DFT results

crystal & symmetry & case & theory & remark & atomic volume [A^3/atom] & lab value \\
\hline
C5FeO5 & C2/c, monoclinic & pressurized to 6 GPa & r2SCAN+D3(BJ) & - & 11.9 & C5FeO5 (C2/c) at ambient pressure: volume 16.01 Å³/atom (diffraction) \\
Ag2CdHfSSe3 & Amm2, orthorhombic & - & r²SCAN & - & 27.1 & - \\
Ta2W3N5 & Amm2, orthorhombic & (001) in-plane biaxial strain of +1% & r²SCAN & - & 10.6 & - \\
phenacite-type Ge3N4 & - & - & r²SCAN & - & 12.4 & - \\
BiAs2GaSe2Te4 & Pm, monoclinic & - & r2SCAN+rVV10 & - & 28.2 & - \\
Zn7Cu & Fmmm, orthorhombic & - & GGA-PBEsol & - & 13.6 & - \\
MnCo & Pm-3m & +1.5% uniaxial strain along [001] & GGA-PBEsol & - & 11.1 & - \\
CoPtFe6 & P-6m2, hexagonal & - & GGA-PBEsol & not the ground state & 11.9 & - \\
InAlPAs & P3m1, trigonal & -3% [1-100] uniaxial strain & HSE06 & - & 23.8 & - \\
body-centered cubic W & - & -2.25% [111] uniaxial strain & GGA-PBEsol & - & 15.5 & unstrained W (Im-3m): volume 15.85 Å³/atom (298 K, diffraction) \\
NbMoS4 & P2/m, monoclinic & - & rev-vdW-DF2 & - & 18.6 & - \\
Ir4Mn & R-3m, rhombohedral & - & N12 & not the ground state & 13.5 & - \\
Pb4Mg2Se5Te & P-3m1, trigonal & (11-20) in-plane biaxial strain of +2.4% & r²SCAN & - & 28.2 & - \\
HfS3 & P21/m & +0.5% uniaxial strain along [010] & r2SCAN+D3(BJ) & - & 20.3 & - \\
LiNaPb2Cl6 & R3 & R3 order with 38% unlike pairs & GGA-PBEsol & - & 26.4 & - \\
BaSrAu3 & Amm2, orthorhombic & pressurized to 2 GPa & MACE-MPA-0 (machine-learned potential) & - & 28.8 & - \\
Co4ZnGaN2 & P-6m2, hexagonal & - & HSE06 & - & 10.0 & - \\
ThSi2-type YSi2 & I41/amd & - & GGA-PBEsol & - & 18.7 & YSi2 (P6/mmm): volume 17.71 Å³/atom (diffraction) \\
In3AsS3 & P21/m & - & PET-MAD-S 1.6 (machine-learned potential) & - & 23.1 & - \\
AlO & Imm2, orthorhombic & (010) in-plane biaxial strain of -2% & vdW-DF2 & - & 15.2 & - \\
Rb3TaTe4 & I-43m, cubic & - & HSE06 & - & 44.3 & - \\
paramontroseite VO2 & - & (010) in-plane biaxial strain of -0.8% & MACE-MPA-0 (machine-learned potential) & doubtful: it relaxed to a cell whose proportions differ from the given one's by over 8% & 11.3 & unstrained VO2 (Pnma): volume 11.21 Å³/atom (diffraction) \\
wurtzite CdO & - & +2% [11-20] uniaxial strain & r²SCAN & - & 16.4 & unstrained CdO (Fm-3m): volume 12.94 Å³/atom (diffraction) \\
V6CSb & R-3, rhombohedral & - & HSE06 & - & 13.0 & - \\
LaZnGa & P63/mmc, hexagonal & - & r2SCAN+D3(BJ) & - & 23.0 & - \\
Ru2Si & Fm-3m, cubic & - & GGA-PBEsol & - & 14.4 & - \\
Cd3SSeTe & Imm2, orthorhombic & - & Stillinger-Weber (force field) & - & 28.6 & - \\
CaAu5Ge2 & Immm, orthorhombic & - & r²SCAN & - & 20.0 & - \\
VRh & P4/mmm, tetragonal & +1% [100] uniaxial strain & GGA-PBEsol & - & 13.3 & unstrained VRh (P4/mmm): volume 13.58 Å³/atom (diffraction) \\
CoPtNi2Si5 & P3m1, trigonal & - & r2SCAN+rVV10 & - & 13.2 & - \\
LaVO4 & I41/a, tetragonal & - & revPBE0 & - & 13.6 & LaVO4 (P21/c): volume 13.91 Å³/atom (diffraction) \\
Ta3W2Mo3 & Pmmm, orthorhombic & - & r²SCAN & - & 16.5 & - \\